Relaxed structures from a DFT study of Cu on Mo's site in MoSe2 (P63/mmc)

They can include metastable forms and reference structures, such as a clean host or a free molecule. Learned potentials proposed many of the starting structures, and made any amorphous part.

A periodic cell (CuMo37Se76, charge -2, atomic moments summing to 2.5 μB), relaxed in r2SCAN+rVV10:
114
Lattice="-11.5687 -8.5875 0 -13.2214 5.725 0 -6.6107 0 -13.0926" pbc="T T T"
Se -16.377 -7.72 -11.581
Se -8.386 0.902 -11.553
Se -24.764 -4.782 -11.473
Se -26.383 -1.937 -11.509
Se -23.123 -1.906 -11.465
Se -16.555 -1.897 -11.459
Se -13.259 -1.923 -11.47
Se -9.98 -1.943 -11.506
Se -24.824 0.945 -11.471
Se -14.882 0.946 -11.476
Se -11.61 0.94 -11.494
Se -21.502 0.96 -11.483
Se -18.19 0.959 -11.472
Se -19.845 3.822 -11.5
Se -16.475 3.772 -11.512
Se -14.947 -4.768 -11.429
Se -21.463 -4.748 -11.447
Se -19.828 -1.912 -11.441
Se -18.189 -4.891 -11.257
Cu -18.157 -7.21 -10.038
Mo -8.345 -0.988 -9.869
Mo -18.111 4.717 -9.872
Mo -14.772 -6.726 -9.841
Mo -26.424 -3.833 -9.826
Mo -23.133 -3.813 -9.802
Mo -13.248 -3.823 -9.807
Mo -24.785 -0.965 -9.812
Mo -11.599 -0.966 -9.823
Mo -21.486 -0.923 -9.807
Mo -18.184 -0.927 -9.791
Mo -14.892 -0.941 -9.804
Mo -23.166 1.904 -9.822
Mo -19.85 1.924 -9.833
Mo -16.522 1.906 -9.818
Mo -13.234 1.893 -9.815
Mo -10.008 1.928 -9.826
Mo -19.874 -3.772 -9.735
Mo -16.57 -3.73 -9.741
Se -16.531 -7.62 -8.274
Se -8.238 1.004 -8.286
Se -14.911 -4.804 -8.165
Se -11.588 -4.775 -8.157
Se -13.242 -1.917 -8.153
Se -9.941 -1.908 -8.163
Se -21.497 0.985 -8.159
Se -18.2 0.994 -8.156
Se -16.515 3.814 -8.162
Se -13.217 3.805 -8.156
Se -19.844 3.863 -8.217
Se -21.507 -4.781 -8.128
Se -26.412 -1.939 -8.143
Se -23.13 -1.897 -8.15
Se -19.852 -1.848 -8.12
Se -16.532 -1.838 -8.106
Se -11.594 0.936 -8.149
Se -14.88 0.961 -8.147
Se -18.193 -4.612 -8.025
Se -18.177 -6.677 -4.938
Se -14.874 -6.679 -4.934
Se -11.568 -6.679 -4.928
Se -23.137 -3.814 -4.932
Se -19.833 -3.815 -4.938
Se -16.523 -3.816 -4.937
Se -13.221 -3.818 -4.93
Se -9.918 -3.816 -4.931
Se -21.487 -0.954 -4.93
Se -18.179 -0.954 -4.933
Se -14.87 -0.955 -4.929
Se -11.569 -0.956 -4.931
Se -8.264 -0.951 -4.939
Se -4.958 -0.95 -4.939
Se -19.833 1.91 -4.934
Se -16.526 1.909 -4.933
Se -13.221 1.909 -4.932
Se -9.913 1.907 -4.938
Se -14.874 4.773 -4.932
Mo -13.222 -7.632 -3.269
Mo -21.484 -4.77 -3.273
Mo -18.177 -4.767 -3.279
Mo -14.872 -4.769 -3.27
Mo -11.568 -4.77 -3.268
Mo -8.264 -4.769 -3.272
Mo -23.135 -1.908 -3.267
Mo -19.832 -1.908 -3.273
Mo -16.525 -1.909 -3.272
Mo -13.219 -1.911 -3.268
Mo -9.914 -1.907 -3.272
Mo -6.611 -1.905 -3.276
Mo -18.18 0.956 -3.274
Mo -14.872 0.955 -3.271
Mo -11.567 0.954 -3.274
Mo -8.261 0.954 -3.276
Mo -4.957 0.956 -3.274
Mo -16.528 3.818 -3.275
Mo -13.22 3.817 -3.274
Se -14.876 -6.677 -1.611
Se -11.568 -6.678 -1.605
Se -23.136 -3.819 -1.61
Se -19.831 -3.817 -1.615
Se -16.527 -3.816 -1.611
Se -13.217 -3.819 -1.603
Se -9.918 -3.816 -1.605
Se -6.612 -3.815 -1.613
Se -21.482 -0.952 -1.609
Se -18.178 -0.953 -1.614
Se -14.873 -0.955 -1.61
Se -11.566 -0.954 -1.609
Se -8.261 -0.953 -1.614
Se -4.959 -0.953 -1.614
Se -16.527 1.91 -1.614
Se -13.219 1.909 -1.612
Se -9.913 1.907 -1.616
Se -6.61 1.912 -1.616
Se -14.875 4.77 -1.611

A periodic cell (CuMo37Se76, atomic moments summing to 2.6 μB), relaxed in r2SCAN+rVV10:
114
Lattice="-11.5687 -8.5875 0 -13.2214 5.725 0 -6.6107 0 -13.0926" pbc="T T T"
Se -16.41 -7.705 -11.561
Se -24.761 -4.776 -11.473
Se -9.969 -1.955 -11.511
Se -26.395 -1.932 -11.505
Se -23.126 -1.912 -11.463
Se -19.823 -1.892 -11.452
Se -13.239 -1.925 -11.468
Se -24.806 0.94 -11.465
Se -21.497 0.949 -11.476
Se -18.174 0.948 -11.473
Se -14.871 0.948 -11.477
Se -11.594 0.932 -11.507
Se -8.339 0.886 -11.527
Se -19.83 3.788 -11.51
Se -16.476 3.779 -11.516
Se -21.439 -4.757 -11.429
Se -14.922 -4.757 -11.432
Se -16.541 -1.912 -11.447
Se -18.195 -4.847 -11.294
Cu -18.186 -7.161 -10.028
Mo -8.316 -1.02 -9.879
Mo -18.12 4.704 -9.863
Mo -14.791 -6.708 -9.842
Mo -26.43 -3.83 -9.825
Mo -23.128 -3.815 -9.799
Mo -13.229 -3.827 -9.799
Mo -24.787 -0.968 -9.806
Mo -11.576 -0.962 -9.821
Mo -21.488 -0.936 -9.802
Mo -18.179 -0.933 -9.788
Mo -14.874 -0.942 -9.806
Mo -23.152 1.903 -9.813
Mo -19.836 1.906 -9.828
Mo -16.517 1.91 -9.818
Mo -13.214 1.898 -9.818
Mo -10.001 1.887 -9.818
Mo -19.826 -3.732 -9.739
Mo -16.533 -3.749 -9.723
Se -16.598 -7.602 -8.322
Se -8.22 1.011 -8.289
Se -13.224 -1.913 -8.151
Se -9.919 -1.902 -8.156
Se -21.486 0.973 -8.151
Se -18.182 0.985 -8.15
Se -14.866 0.966 -8.152
Se -19.836 3.835 -8.205
Se -16.511 3.811 -8.155
Se -13.214 3.806 -8.156
Se -21.474 -4.783 -8.14
Se -14.883 -4.798 -8.141
Se -11.57 -4.78 -8.146
Se -26.43 -1.938 -8.14
Se -23.132 -1.906 -8.141
Se -19.843 -1.833 -8.105
Se -16.512 -1.838 -8.108
Se -11.589 0.928 -8.137
Se -18.181 -4.582 -8.007
Se -18.177 -6.676 -4.93
Se -14.876 -6.68 -4.93
Se -11.569 -6.679 -4.929
Se -23.136 -3.816 -4.93
Se -19.833 -3.815 -4.931
Se -16.523 -3.815 -4.93
Se -13.222 -3.816 -4.929
Se -9.917 -3.815 -4.93
Se -21.486 -0.953 -4.928
Se -18.178 -0.954 -4.928
Se -14.872 -0.955 -4.927
Se -11.569 -0.956 -4.929
Se -8.263 -0.952 -4.932
Se -4.959 -0.95 -4.934
Se -19.833 1.91 -4.931
Se -16.527 1.908 -4.931
Se -13.221 1.908 -4.931
Se -9.912 1.906 -4.934
Se -14.873 4.771 -4.931
Mo -13.22 -7.633 -3.271
Mo -21.483 -4.771 -3.271
Mo -18.177 -4.767 -3.273
Mo -14.871 -4.769 -3.268
Mo -11.568 -4.769 -3.269
Mo -8.264 -4.768 -3.272
Mo -23.137 -1.908 -3.269
Mo -19.832 -1.907 -3.27
Mo -16.524 -1.908 -3.268
Mo -13.219 -1.909 -3.268
Mo -9.914 -1.908 -3.27
Mo -6.61 -1.907 -3.273
Mo -18.18 0.956 -3.271
Mo -14.873 0.954 -3.271
Mo -11.567 0.953 -3.272
Mo -8.26 0.955 -3.271
Mo -4.958 0.956 -3.269
Mo -16.527 3.817 -3.274
Mo -13.22 3.816 -3.272
Se -14.873 -6.678 -1.612
Se -11.569 -6.677 -1.61
Se -23.137 -3.819 -1.613
Se -19.831 -3.816 -1.612
Se -16.525 -3.816 -1.609
Se -13.217 -3.818 -1.605
Se -9.918 -3.817 -1.608
Se -6.613 -3.815 -1.612
Se -21.485 -0.952 -1.611
Se -18.179 -0.952 -1.611
Se -14.872 -0.954 -1.609
Se -11.566 -0.954 -1.61
Se -8.262 -0.954 -1.611
Se -4.959 -0.955 -1.614
Se -16.527 1.909 -1.614
Se -13.22 1.907 -1.613
Se -9.914 1.907 -1.614
Se -6.611 1.912 -1.612
Se -14.875 4.77 -1.614

A periodic cell (CuMo37Se76, charge -1, atomic moments summing to 1.6 μB), relaxed in r2SCAN+rVV10 with forces of up to 0.15 eV/Å left:
114
Lattice="-11.5687 -8.5875 0 -13.2214 5.725 0 -6.6107 0 -13.0926" pbc="T T T"
Se -16.422 -7.701 -11.571
Se -24.795 -4.756 -11.47
Se -26.427 -1.907 -11.489
Se -23.159 -1.883 -11.463
Se -13.284 -1.901 -11.467
Se -10.003 -1.917 -11.503
Se -8.4 0.919 -11.549
Se -24.849 0.969 -11.467
Se -21.534 0.984 -11.475
Se -18.218 0.98 -11.471
Se -14.907 0.968 -11.475
Se -11.64 0.96 -11.491
Se -19.871 3.834 -11.494
Se -16.506 3.793 -11.504
Se -21.484 -4.731 -11.432
Se -14.964 -4.746 -11.439
Se -19.862 -1.871 -11.446
Se -16.581 -1.876 -11.447
Se -18.236 -4.84 -11.276
Cu -18.159 -7.13 -10.016
Mo -8.363 -0.975 -9.86
Mo -18.147 4.74 -9.862
Mo -14.843 -6.687 -9.836
Mo -26.457 -3.813 -9.821
Mo -23.163 -3.79 -9.796
Mo -13.276 -3.803 -9.802
Mo -24.815 -0.938 -9.807
Mo -21.527 -0.902 -9.802
Mo -18.221 -0.901 -9.785
Mo -14.912 -0.918 -9.802
Mo -11.623 -0.943 -9.817
Mo -23.195 1.931 -9.815
Mo -19.876 1.941 -9.825
Mo -16.552 1.924 -9.817
Mo -13.26 1.923 -9.811
Mo -10.032 1.926 -9.819
Mo -19.875 -3.72 -9.732
Mo -16.585 -3.727 -9.74
Se -8.26 1.023 -8.277
Se -16.555 -7.616 -8.241
Se -14.934 -4.78 -8.151
Se -26.459 -1.909 -8.151
Se -9.967 -1.885 -8.155
Se -6.649 -1.851 -8.204
Se -21.528 1.007 -8.152
Se -16.542 3.83 -8.157
Se -21.52 -4.759 -8.134
Se -11.618 -4.752 -8.148
Se -23.167 -1.877 -8.141
Se -13.27 -1.895 -8.148
Se -19.885 -1.807 -8.109
Se -16.559 -1.823 -8.111
Se -18.225 1.013 -8.147
Se -14.907 0.983 -8.145
Se -11.625 0.956 -8.142
Se -13.247 3.83 -8.149
Se -18.234 -4.573 -8.021
Se -18.176 -6.677 -4.933
Se -14.873 -6.679 -4.93
Se -11.568 -6.679 -4.926
Se -23.136 -3.815 -4.929
Se -19.833 -3.815 -4.932
Se -16.524 -3.816 -4.931
Se -13.221 -3.817 -4.927
Se -9.917 -3.816 -4.927
Se -21.486 -0.953 -4.927
Se -18.178 -0.954 -4.928
Se -14.871 -0.956 -4.926
Se -11.568 -0.955 -4.928
Se -8.263 -0.951 -4.934
Se -4.958 -0.951 -4.933
Se -19.833 1.911 -4.93
Se -16.526 1.908 -4.93
Se -13.22 1.908 -4.93
Se -9.911 1.907 -4.934
Se -14.874 4.772 -4.93
Mo -13.221 -7.633 -3.267
Mo -21.483 -4.771 -3.27
Mo -18.177 -4.768 -3.273
Mo -14.872 -4.769 -3.267
Mo -11.568 -4.77 -3.266
Mo -8.264 -4.769 -3.269
Mo -23.136 -1.908 -3.266
Mo -19.832 -1.907 -3.269
Mo -16.525 -1.909 -3.268
Mo -13.219 -1.91 -3.266
Mo -9.914 -1.907 -3.269
Mo -6.611 -1.906 -3.271
Mo -18.18 0.956 -3.27
Mo -14.872 0.954 -3.269
Mo -11.566 0.954 -3.271
Mo -8.26 0.954 -3.272
Mo -4.957 0.955 -3.271
Mo -16.527 3.818 -3.272
Mo -13.221 3.816 -3.272
Se -14.874 -6.677 -1.609
Se -11.568 -6.678 -1.605
Se -23.137 -3.82 -1.61
Se -19.831 -3.816 -1.611
Se -16.526 -3.816 -1.608
Se -13.217 -3.818 -1.601
Se -9.918 -3.816 -1.604
Se -6.612 -3.815 -1.61
Se -21.482 -0.952 -1.608
Se -18.179 -0.953 -1.61
Se -14.872 -0.954 -1.608
Se -11.566 -0.954 -1.608
Se -8.261 -0.953 -1.61
Se -4.958 -0.953 -1.612
Se -16.526 1.909 -1.612
Se -13.219 1.909 -1.61
Se -9.913 1.907 -1.613
Se -6.609 1.911 -1.612
Se -14.874 4.77 -1.61

A periodic cell (CuMo17Se36, charge -1, atomic moments summing to 1.8 μB), relaxed in r2SCAN+rVV10 with forces of up to 0.13 eV/Å left:
54
Lattice="9.916 0 0 4.958 8.5875 0 0 0 13.0926" pbc="T T T"
Se 1.648 0.871 1.631
Se 4.935 0.902 1.552
Se 3.215 3.764 1.632
Se 6.573 3.779 1.619
Se 9.839 3.854 1.64
Se 4.924 6.625 1.6
Se 8.238 6.681 1.558
Se 11.487 6.657 1.552
Se 8.256 0.913 1.673
Mo 13.141 7.514 3.242
Mo 3.332 1.826 3.254
Mo 6.487 1.866 3.279
Cu 9.752 1.875 3.257
Mo 4.9 4.723 3.263
Mo 8.188 4.839 3.256
Mo 11.516 4.836 3.279
Mo 6.612 7.504 3.266
Mo 9.873 7.614 3.262
Se 8.253 0.943 4.837
Se 1.61 0.87 4.859
Se 3.22 3.762 4.899
Se 6.578 3.792 4.914
Se 9.86 3.886 4.921
Se 4.91 6.633 4.913
Se 4.902 0.897 4.976
Se 8.248 6.663 4.965
Se 11.514 6.698 4.97
Se 3.305 1.908 8.145
Se 6.613 1.908 8.145
Se 9.919 1.911 8.145
Se 4.957 4.771 8.145
Se 8.265 4.771 8.145
Se 11.567 4.771 8.142
Se 6.609 7.633 8.144
Se 9.917 7.636 8.149
Se 13.224 7.636 8.147
Mo 1.659 0.958 9.804
Mo 4.963 0.961 9.806
Mo 8.272 0.96 9.805
Mo 3.31 3.82 9.805
Mo 6.616 3.821 9.804
Mo 9.922 3.823 9.806
Mo 4.964 6.683 9.806
Mo 8.266 6.683 9.805
Mo 11.576 6.683 9.804
Se 3.304 1.907 11.468
Se 6.614 1.908 11.464
Se 9.92 1.909 11.465
Se 4.958 4.768 11.465
Se 8.263 4.77 11.466
Se 11.57 4.77 11.465
Se 6.611 7.636 11.466
Se 9.919 7.633 11.462
Se 13.223 7.635 11.465

A periodic cell (CuMo37Se76, charge +1, atomic moments summing to 1.7 μB), relaxed in r2SCAN+rVV10 with forces of up to 0.14 eV/Å left:
114
Lattice="-11.5687 -8.5875 0 -13.2214 5.725 0 -6.6107 0 -13.0926" pbc="T T T"
Se -8.431 0.852 -11.618
Se -24.831 -4.79 -11.496
Se -21.507 -4.781 -11.516
Se -13.288 -1.955 -11.49
Se -10.008 -1.98 -11.523
Se -26.473 -1.935 -11.477
Se -23.179 -1.927 -11.491
Se -19.869 -1.895 -11.491
Se -16.568 -1.911 -11.479
Se -24.856 0.921 -11.483
Se -21.537 0.932 -11.501
Se -18.222 0.942 -11.488
Se -14.926 0.93 -11.489
Se -11.678 0.915 -11.522
Se -19.859 3.799 -11.514
Se -16.547 3.788 -11.488
Se -16.57 -7.658 -11.411
Se -18.22 -4.777 -11.412
Se -14.949 -4.81 -11.433
Mo -8.35 -0.996 -9.911
Mo -9.984 1.852 -9.916
Mo -14.866 -6.742 -9.778
Mo -26.472 -3.843 -9.817
Mo -23.171 -3.848 -9.842
Mo -19.895 -3.778 -9.822
Mo -16.577 -3.764 -9.777
Mo -13.272 -3.845 -9.806
Mo -24.822 -0.978 -9.817
Mo -21.529 -0.965 -9.829
Mo -18.219 -0.957 -9.817
Mo -14.911 -0.968 -9.818
Mo -11.629 -0.988 -9.848
Mo -23.191 1.87 -9.832
Mo -19.889 1.895 -9.84
Mo -16.567 1.886 -9.822
Mo -13.276 1.893 -9.833
Mo -18.193 4.696 -9.815
Cu -17.87 -6.501 -9.631
Se -8.224 0.975 -8.332
Se -21.51 -4.822 -8.205
Se -11.607 -4.794 -8.154
Se -23.164 -1.941 -8.168
Se -19.884 -1.888 -8.153
Se -13.257 -1.925 -8.158
Se -9.957 -1.922 -8.194
Se -21.533 0.942 -8.168
Se -14.909 0.939 -8.16
Se -11.598 0.93 -8.201
Se -18.236 0.956 -8.165
Se -19.898 3.815 -8.197
Se -13.242 3.789 -8.164
Se -16.452 -7.72 -8.089
Se -14.917 -4.792 -8.136
Se -18.215 -4.653 -8.094
Se -26.426 -1.951 -8.134
Se -16.557 -1.864 -8.132
Se -16.543 3.772 -8.146
Se -18.177 -6.676 -4.941
Se -14.868 -6.677 -4.938
Se -11.566 -6.677 -4.937
Se -23.132 -3.814 -4.939
Se -19.83 -3.812 -4.938
Se -16.522 -3.812 -4.938
Se -13.216 -3.814 -4.938
Se -9.912 -3.812 -4.939
Se -21.482 -0.95 -4.938
Se -18.177 -0.951 -4.937
Se -14.868 -0.952 -4.938
Se -11.563 -0.95 -4.94
Se -4.956 -0.953 -4.938
Se -8.261 -0.949 -4.94
Se -19.83 1.915 -4.938
Se -16.523 1.911 -4.939
Se -13.216 1.911 -4.939
Se -9.912 1.911 -4.94
Se -14.87 4.773 -4.938
Mo -13.218 -7.631 -3.278
Mo -21.482 -4.767 -3.28
Mo -18.175 -4.767 -3.282
Mo -14.868 -4.767 -3.28
Mo -11.563 -4.768 -3.28
Mo -8.261 -4.767 -3.28
Mo -23.133 -1.905 -3.28
Mo -19.83 -1.904 -3.28
Mo -16.522 -1.904 -3.28
Mo -13.215 -1.905 -3.281
Mo -9.911 -1.905 -3.28
Mo -6.609 -1.904 -3.279
Mo -18.177 0.958 -3.281
Mo -14.87 0.956 -3.281
Mo -11.563 0.958 -3.279
Mo -8.26 0.959 -3.28
Mo -4.954 0.958 -3.283
Mo -16.523 3.819 -3.28
Mo -13.215 3.82 -3.282
Se -14.872 -6.676 -1.622
Se -11.564 -6.676 -1.619
Se -23.133 -3.811 -1.619
Se -19.829 -3.812 -1.622
Se -16.522 -3.814 -1.623
Se -13.214 -3.814 -1.619
Se -9.913 -3.814 -1.618
Se -6.61 -3.815 -1.621
Se -21.483 -0.951 -1.618
Se -18.177 -0.951 -1.621
Se -14.869 -0.952 -1.621
Se -11.564 -0.952 -1.621
Se -8.261 -0.95 -1.62
Se -4.954 -0.95 -1.623
Se -16.524 1.909 -1.623
Se -13.218 1.912 -1.623
Se -9.912 1.913 -1.62
Se -6.607 1.913 -1.624
Se -14.871 4.771 -1.621

A periodic cell (CuMo37Se76, charge +1, atomic moments summing to 1.4 μB), relaxed in r2SCAN+rVV10:
114
Lattice="-11.5687 -8.5875 0 -13.2214 5.725 0 -6.6107 0 -13.0926" pbc="T T T"
Se -16.491 -7.692 -11.462
Se -24.788 -4.778 -11.487
Se -21.494 -4.756 -11.489
Se -14.915 -4.79 -11.459
Se -18.206 -4.708 -11.454
Se -26.425 -1.926 -11.495
Se -23.146 -1.903 -11.487
Se -19.843 -1.865 -11.5
Se -16.528 -1.876 -11.496
Se -13.225 -1.918 -11.483
Se -9.934 -1.915 -11.509
Se -14.866 0.949 -11.487
Se -11.573 0.945 -11.503
Se -24.809 0.955 -11.488
Se -21.504 0.96 -11.492
Se -18.183 0.96 -11.485
Se -19.83 3.802 -11.492
Se -16.497 3.786 -11.507
Se -8.217 0.976 -11.428
Mo -14.835 -6.739 -9.816
Cu -17.909 -6.515 -9.788
Mo -26.439 -3.829 -9.824
Mo -23.146 -3.813 -9.826
Mo -13.238 -3.825 -9.822
Mo -19.89 -3.736 -9.819
Mo -16.561 -3.742 -9.814
Mo -24.796 -0.951 -9.825
Mo -14.871 -0.953 -9.824
Mo -11.564 -0.954 -9.828
Mo -8.289 -1.011 -9.835
Mo -21.498 -0.937 -9.826
Mo -18.182 -0.94 -9.823
Mo -23.154 1.912 -9.828
Mo -19.848 1.904 -9.827
Mo -16.517 1.902 -9.824
Mo -13.215 1.902 -9.826
Mo -9.96 1.924 -9.835
Mo -18.141 4.673 -9.826
Se -8.171 0.997 -8.279
Se -16.469 -7.697 -8.164
Se -21.496 -4.764 -8.164
Se -14.907 -4.787 -8.175
Se -11.582 -4.768 -8.163
Se -18.205 -4.674 -8.157
Se -23.144 -1.904 -8.164
Se -13.221 -1.915 -8.166
Se -9.928 -1.91 -8.151
Se -11.564 0.947 -8.156
Se -21.504 0.962 -8.163
Se -18.185 0.964 -8.165
Se -14.863 0.951 -8.162
Se -19.835 3.806 -8.166
Se -13.218 3.809 -8.164
Se -26.414 -1.928 -8.149
Se -19.847 -1.859 -8.146
Se -16.525 -1.866 -8.145
Se -16.498 3.787 -8.141
Se -18.176 -6.678 -4.934
Se -14.873 -6.679 -4.935
Se -11.567 -6.677 -4.934
Se -23.137 -3.815 -4.933
Se -19.831 -3.814 -4.934
Se -16.526 -3.815 -4.935
Se -13.222 -3.816 -4.934
Se -9.915 -3.815 -4.934
Se -21.485 -0.952 -4.933
Se -18.178 -0.951 -4.932
Se -14.874 -0.952 -4.934
Se -11.568 -0.952 -4.935
Se -4.957 -0.953 -4.932
Se -8.262 -0.949 -4.937
Se -19.832 1.91 -4.932
Se -16.527 1.91 -4.932
Se -13.221 1.911 -4.934
Se -9.911 1.908 -4.938
Se -14.873 4.772 -4.932
Mo -13.219 -7.631 -3.276
Mo -21.484 -4.77 -3.277
Mo -18.177 -4.77 -3.276
Mo -14.873 -4.77 -3.275
Mo -11.567 -4.769 -3.276
Mo -8.263 -4.77 -3.274
Mo -23.136 -1.906 -3.275
Mo -19.831 -1.906 -3.275
Mo -16.526 -1.907 -3.275
Mo -13.22 -1.907 -3.276
Mo -9.914 -1.905 -3.277
Mo -6.611 -1.906 -3.275
Mo -18.179 0.957 -3.274
Mo -14.873 0.956 -3.275
Mo -11.566 0.957 -3.277
Mo -8.261 0.957 -3.275
Mo -4.955 0.956 -3.274
Mo -16.525 3.819 -3.272
Mo -13.221 3.819 -3.274
Se -14.87 -6.679 -1.614
Se -11.567 -6.676 -1.617
Se -23.135 -3.815 -1.616
Se -19.832 -3.816 -1.618
Se -16.526 -3.816 -1.617
Se -13.22 -3.815 -1.617
Se -9.917 -3.813 -1.615
Se -6.612 -3.815 -1.615
Se -21.484 -0.954 -1.613
Se -18.179 -0.953 -1.616
Se -14.873 -0.953 -1.617
Se -11.567 -0.952 -1.619
Se -8.263 -0.952 -1.617
Se -4.958 -0.953 -1.616
Se -16.526 1.91 -1.615
Se -13.22 1.91 -1.617
Se -9.915 1.91 -1.618
Se -6.609 1.91 -1.616
Se -14.873 4.776 -1.614

A periodic cell (CuMo17Se36, charge +1, atomic moments summing to 1.6 μB), relaxed in r2SCAN+rVV10 with forces of up to 0.16 eV/Å left:
54
Lattice="9.916 0 0 4.958 8.5875 0 0 0 13.0926" pbc="T T T"
Se 8.298 6.697 1.523
Se 4.944 0.915 1.56
Se 3.296 3.797 1.635
Se 6.628 3.804 1.615
Se 4.966 6.662 1.612
Se 11.538 6.675 1.569
Se 1.661 0.903 1.712
Se 8.263 0.935 1.691
Se 9.891 3.867 1.673
Cu 9.869 1.864 3.237
Mo 3.397 1.877 3.285
Mo 6.517 1.891 3.268
Mo 4.974 4.758 3.275
Mo 11.595 4.84 3.278
Mo 8.202 4.905 3.27
Mo 6.693 7.479 3.276
Mo 13.187 7.528 3.27
Mo 9.9 7.622 3.275
Se 8.296 0.951 4.823
Se 1.672 0.899 4.856
Se 3.3 3.801 4.926
Se 6.636 3.796 4.926
Se 9.892 3.857 4.862
Se 4.963 6.664 4.935
Se 4.964 0.912 4.992
Se 8.302 6.691 5.026
Se 11.545 6.682 4.977
Se 3.321 1.903 8.161
Se 6.631 1.903 8.162
Se 9.934 1.903 8.161
Se 4.977 4.764 8.163
Se 8.281 4.764 8.164
Se 11.587 4.764 8.161
Se 6.627 7.629 8.163
Se 9.937 7.631 8.169
Se 13.24 7.63 8.162
Mo 1.672 0.954 9.82
Mo 4.98 0.956 9.819
Mo 8.288 0.954 9.82
Mo 3.327 3.814 9.819
Mo 6.633 3.814 9.821
Mo 9.938 3.813 9.819
Mo 4.98 6.677 9.819
Mo 8.284 6.677 9.819
Mo 11.594 6.676 9.819
Se 3.322 1.903 11.477
Se 6.631 1.902 11.478
Se 9.935 1.903 11.479
Se 4.975 4.764 11.476
Se 8.282 4.764 11.476
Se 11.587 4.763 11.477
Se 6.627 7.629 11.476
Se 9.938 7.628 11.47
Se 13.241 7.629 11.477

A periodic cell (CuMo37Se76, charge +1, atomic moments summing to 1.6 μB), relaxed in r2SCAN+rVV10 with forces of up to 0.20 eV/Å left:
114
Lattice="-11.5687 -8.5875 0 -13.2214 5.725 0 -6.6107 0 -13.0926" pbc="T T T"
Se -24.806 -4.782 -11.48
Se -21.474 -4.808 -11.464
Se -14.896 -4.784 -11.483
Se -18.186 -4.709 -11.473
Se -9.977 -1.955 -11.494
Se -26.462 -1.933 -11.49
Se -23.16 -1.936 -11.482
Se -19.859 -1.885 -11.493
Se -16.544 -1.885 -11.495
Se -13.255 -1.932 -11.481
Se -24.817 0.923 -11.482
Se -21.513 0.934 -11.481
Se -18.204 0.948 -11.483
Se -14.903 0.949 -11.48
Se -11.631 0.922 -11.494
Se -8.359 0.874 -11.483
Se -19.864 3.794 -11.482
Se -16.544 3.802 -11.491
Se -16.607 -7.62 -11.407
Mo -14.855 -6.688 -9.819
Cu -18.381 -6.606 -9.837
Mo -26.469 -3.832 -9.819
Mo -23.147 -3.84 -9.821
Mo -19.822 -3.762 -9.824
Mo -16.498 -3.76 -9.82
Mo -13.247 -3.843 -9.819
Mo -8.331 -1.054 -9.822
Mo -24.813 -0.98 -9.819
Mo -21.516 -0.969 -9.82
Mo -18.203 -0.954 -9.82
Mo -14.897 -0.958 -9.82
Mo -11.61 -0.977 -9.821
Mo -9.987 1.827 -9.824
Mo -23.173 1.877 -9.82
Mo -19.857 1.892 -9.82
Mo -16.554 1.902 -9.819
Mo -13.252 1.9 -9.82
Mo -18.188 4.713 -9.818
Se -16.602 -7.623 -8.226
Se -21.471 -4.809 -8.182
Se -14.897 -4.783 -8.155
Se -11.595 -4.802 -8.156
Se -18.184 -4.716 -8.177
Se -23.159 -1.937 -8.158
Se -13.254 -1.932 -8.158
Se -21.513 0.933 -8.158
Se -18.204 0.948 -8.156
Se -14.902 0.949 -8.159
Se -8.348 0.881 -8.173
Se -19.865 3.794 -8.158
Se -13.236 3.806 -8.159
Se -9.976 -1.954 -8.148
Se -26.462 -1.933 -8.148
Se -19.858 -1.89 -8.149
Se -16.545 -1.885 -8.145
Se -11.628 0.923 -8.148
Se -16.543 3.802 -8.146
Se -18.178 -6.678 -4.932
Se -14.875 -6.681 -4.934
Se -11.568 -6.679 -4.932
Se -23.133 -3.818 -4.933
Se -19.828 -3.817 -4.933
Se -16.525 -3.817 -4.932
Se -13.22 -3.818 -4.931
Se -9.913 -3.817 -4.931
Se -21.483 -0.955 -4.931
Se -18.178 -0.956 -4.93
Se -14.872 -0.955 -4.931
Se -11.566 -0.955 -4.931
Se -8.262 -0.954 -4.933
Se -4.957 -0.952 -4.935
Se -19.83 1.908 -4.931
Se -16.525 1.908 -4.932
Se -13.219 1.908 -4.932
Se -9.914 1.907 -4.934
Se -14.872 4.77 -4.933
Mo -13.221 -7.634 -3.274
Mo -21.482 -4.771 -3.273
Mo -18.177 -4.771 -3.272
Mo -14.872 -4.773 -3.273
Mo -11.567 -4.772 -3.273
Mo -8.262 -4.772 -3.272
Mo -23.136 -1.909 -3.274
Mo -19.831 -1.91 -3.272
Mo -16.525 -1.91 -3.272
Mo -13.22 -1.91 -3.273
Mo -9.914 -1.909 -3.273
Mo -6.609 -1.908 -3.274
Mo -18.177 0.953 -3.273
Mo -14.872 0.954 -3.273
Mo -11.566 0.954 -3.273
Mo -8.262 0.954 -3.273
Mo -4.957 0.954 -3.273
Mo -16.525 3.817 -3.275
Mo -13.219 3.817 -3.274
Se -14.872 -6.681 -1.613
Se -11.568 -6.68 -1.615
Se -23.135 -3.814 -1.613
Se -19.83 -3.817 -1.614
Se -16.522 -3.819 -1.614
Se -13.218 -3.818 -1.612
Se -9.915 -3.817 -1.613
Se -6.609 -3.817 -1.615
Se -21.485 -0.957 -1.612
Se -18.178 -0.955 -1.614
Se -14.872 -0.955 -1.615
Se -11.566 -0.955 -1.615
Se -8.261 -0.954 -1.615
Se -4.956 -0.955 -1.616
Se -16.524 1.909 -1.615
Se -13.219 1.909 -1.615
Se -9.914 1.909 -1.615
Se -6.609 1.908 -1.614
Se -14.873 4.771 -1.615
